Calculated properties

Compound  Space group  Case  lab value  Method  Remark  Result
trigonal GaAlN₂(112̄0)  P3m1, no. 156  9.4 Å thick  -  HSE06@PBE  -  conduction band minimum below the vacuum level 3.08 eV
NaH  Fm-3m  -  volume = 14.53 Å³/atom (diffraction)  PET-MAD-S 1.6 (machine-learned potential)  -  average volume per atom 13.7 A^3/atom
orthorhombic Nb₂AsP(010)  Imm2, no. 44  6.9 Å thick  -  PBE  -  vacuum work function 4.61 eV
monoclinic ZrO₂  P2₁/c, no. 14  -  volume = 11.70 Å³/atom (diffraction)  MACE-MPA-0+D3(BJ) (machine-learned potential)  -  average volume per atom 12.1 A^3/atom
monoclinic Y₂Re₄Si₂BC  C2/m, no. 12  -  -  PBEsol  -  average distance from C to its 2 nearest neighbors 1.911 Å; average distance from B to its 2 nearest neighbors 2.062 Å
V₂AlC MAX phase(101̄0)  P6₃/mmc, no. 194  12.6 Å thick  -  PBE  -  density of states N(E) averaged over approximately E_F ± 0.2 eV 0.751 states/eV per atom
orthorhombic NbW₃S₈  Pmm2, no. 25  S-site Br (Br_S) (site 3 of 4), 1 out of 16  -  PBE+D3(BJ)  -  length of lattice vector a 3.191 Å; b 12.14 Å; lattice constant c 5.536 Å; average bond length at the dopant site (3 nearest neighbors) 2.603 Å; atomic volume change ΔΩ/Ω_0 1.332 %
trigonal In₆SbAs₂P₃(101̄0)  P31m, no. 157  6.5 Å thick  -  r2SCAN+D3(BJ)  -  ionisation energy 5.38 eV
trigonal Bi₃Se₂S  P3̄m1, no. 164  -  -  PBE  doubtful  density of states N(E) averaged over approximately E_F ± 0.2 eV 0.472 states/eV per atom
rhombohedral TaAl  R3̄m, no. 166  -  -  EAM (force field)  doubtful: it relaxed to a cell whose proportions differ from the given one's by over 8%  average volume per atom 17.6 A^3/atom
rhombohedral LuTlPI  R3m, no. 160  2D sheet, 3 monolayers  -  HSE06@PBE  doubtful  conduction band minimum below the vacuum level 4.25 eV
rhombohedral GaN(112̄0)  R3̄m, no. 166  6.3 Å thick  -  PBEsol  -  mean nearest-neighbor separation 1.668 Å; height difference between the highest and lowest nuclei in the film 4.658 Å; smallest interatomic separation 1.407 Å
tetragonal NbSiAs(100)  P4/nmm, no. 129  8.8 Å thick  -  PBE  -  E_surf 1.84 J/m²
hexagonal WN(101̄0)  P6₃mc, no. 186  5.0 Å thick  -  SevenNet-0 (machine-learned potential)  -  E_surf 1.26 J/m²
monoclinic In₄BrClI₂  Cm, no. 8  -  -  PBEsol  -  isotropic shear modulus μ (Hill approximation) 9.04 GPa; VRH-averaged elastic modulus E 23.67 GPa; max. Γ phonon freq. (computed cell) 114.7 1/cm; E_mix (ref. In₂ClI and In₂BrI, both C2/m) 1.933 meV atom⁻¹; Poisson's ratio (Voigt–Reuss–Hill average) 0.310; v_L (polycrystal) 2.473 km/s
zinc-blende SiGe(110)  -  d_slab = 4.0 Å, hydrogen termination  -  LDA  -  conduction band minimum below the vacuum level 3.10 eV